First-principles data

2H-VTe2 in P63/mmc by BEEF-vdW => volume 27.4 Å³/atom; vs measured: VTe2 (C2/m): volume = 24.47 Å³/atom (diffraction)
YAgS2 in P-421m by r2SCAN+D3(BJ) => volume 21.5 Å³/atom
Ca2Cd2SiGe in Imma by PET-OMat-S (machine-learned potential) => volume 24.0 Å³/atom
Y2PdRh in P4/mmm by LDA => volume 19.5 Å³/atom
AgGaTe2 in I-42d, under biaxial strain of +3% in the (110) plane by PBEsol => volume 30.9 Å³/atom; vs measured: unstrained AgGaTe2 (I-42d): volume = 29.51 Å³/atom (diffraction)
Sc3In3Ga2N8 in P2/m, under biaxial strain of +2.4% in the (010) plane by PET-OMat-S+D3(BJ) (machine-learned potential) => volume 11.8 Å³/atom
O3-LiCoO2 by PBEsol+U => volume 7.8 Å³/atom; vs measured: volume = 8.04 Å³/atom (298 K, diffraction)
Pd2AgZn in Fm-3m, at 16 GPa by PBEsol => volume 13.6 Å³/atom
HfV2CN2 in I4mm by r2SCAN => volume 10.0 Å³/atom
InMoO4F in C2/m by r2SCAN => volume 17.0 Å³/atom
BaTiS3 in Cmmm by r2SCAN+SOC => volume 22.7 Å³/atom; vs measured: BaTiS3 (P63/mmc): volume = 22.92 Å³/atom (diffraction)
TlInPbBr2I2 in Cm by r2SCANh => volume 39.4 Å³/atom
WRh2Cu in Pmmm by optB88-vdW => volume 14.0 Å³/atom
NbIr3 in Pm-3m, under biaxial strain of +1.5% in the (001) plane by SevenNet-l3i5 (machine-learned potential) => volume 15.4 Å³/atom; vs measured: unstrained NbIr3 (Pm-3m): volume = 14.72 Å³/atom (diffraction)
W4Ru3 in R3m by HSE06 => volume 15.1 Å³/atom
SnSiGe2 in P3m1 by PBEsol => volume 24.7 Å³/atom
Cs2NaZnF6 in Fm-3m, at 4 GPa by SevenNet-l3i5 (machine-learned potential) => volume 15.9 Å³/atom
CSi2 in I41/amd by SOGGA11 => volume 12.9 Å³/atom
ZrAg5O3 in P31m by vdW-DF => volume 17.0 Å³/atom
MoVS2Se2 in P-6m2 by BEEF-vdW (remark: doubtful: it relaxed to a cell whose proportions differ from the given one's by over 8%) => volume 20.7 Å³/atom
Zn4SeS3Cl4 in P1 by r2SCAN => volume 23.2 Å³/atom
Sr2Zn3Al5 in P-4m2 by r2SCAN => volume 21.0 Å³/atom
Y6Zn4AlGa in C2/m by r2SCAN => volume 22.8 Å³/atom
CaSrAu4 in C2/m by PET-OMat-S (machine-learned potential) => volume 24.6 Å³/atom
Ni6AlAs in P4/mmm by rev-vdW-DF2 => volume 11.2 Å³/atom
Ag2MgZnAs2 in P-4m2 by HSE12s => volume 20.4 Å³/atom
Y4N2O3 in C2/m by PBEsol => volume 15.4 Å³/atom
Rb2KInI2Br2 in P2/m by r2SCAN0+SOC => volume 43.3 Å³/atom
Ca2AuAg in P4/mmm by HISS+SOC => volume 25.2 Å³/atom
MnAg2AuS4 in I-42m, under biaxial strain of +0.5% in the (001) plane by HSE06 => volume 22.2 Å³/atom
Hg2Cd2Se2TeS in P1 by mBEEF => volume 29.9 Å³/atom
Hf6NbCr2In3 in Cmmm by r2SCAN+rVV10 => volume 19.4 Å³/atom